First-principles data

At the RPBE level, cubic cobalt monoxide (Fm-3m, No. 225) (remark: not the ground state) shows a density of states within about 0.2 eV of the Fermi energy of 1.971 states/eV per atom, an average electron speed at the Fermi level of 0.920 10⁵ m/s, a spin polarization around the Fermi energy of -89.08 % and a maximum site-projected spin moment of 2.558 Bohr magnetons. In the lab, it shows an ordered moment of 3.8 μB (rock salt, for Co).

At the r²SCAN level, rutile hafnium dioxide (P4_2/mnm, No. 136) (remark: doubtful: it includes the strain energy of another functional's geometry) shows a formation enthalpy of -3.89 eV atom⁻¹. Measurements on HfO2 (phase not stated) find a formation enthalpy of -1147.7 kJ/mol, or -3.965 eV/atom.

At the r²SCAN level, ZrSiO4 (zirconium orthosilicate) (P321, No. 150) shows a volume of 20.3 Å3/atom. In the lab, ZrSiO4 (I41/amd) shows a volume of 10.97 Å³/atom (diffraction).

At the r²SCAN level, Li2O (lithia) (Fm-3m, No. 225) ((111) biaxial strain, ε = +2%) shows a volume of 8.2 Å3/atom. In the lab, unstrained Li2O (Fm-3m) shows a volume of 8.19 Å³/atom (diffraction).

According to SevenNet-l3i5 (machine-learned potential), HfGeO4 (hafnium germanate) (I-4m2, No. 119) has a bulk modulus B of 167 GPa. In the lab, HfGeO4 (I41/a) shows a bulk modulus of 242 GPa (high-pressure angle-dispersive powder X-ray diffraction).

At the GGA-PBEsol level, In3Al3N2As4 (P3m1) (at 0.5 GPa) shows a volume of 20.7 Å3/atom.

According to AM05, HfNbSe4 (P2/m, No. 10) (external pressure of 1 GPa) has a density of states within about 0.2 eV of the Fermi energy of 0.428 states/eV per atom.

At the DFT-LDA level, Ag3Sb (Pmmn, No. 59) shows a density of states within about 0.2 eV of the Fermi energy of 0.232 states/eV per atom.